How well do first-principles methods describe cubic Laves phase NpOs2?

Net moment: lab: 0.13 μB (saturation moment per atom, Laves); 0.1467 μB (saturation moment per atom, bulk magnetization); 0.147 μB/atom (extrapolated to zero field, by magnetisation measurements, on a polycrystal) | calculated: WC 0 μB/atom; r²SCAN 1.04 μB/atom; LDA 0 μB/atom; GGA-PBEsol 0 μB/atom; PBEsol+SOC 0.002 μB/atom; GGA-PBE 0 μB/atom; HSE 0 μB/atom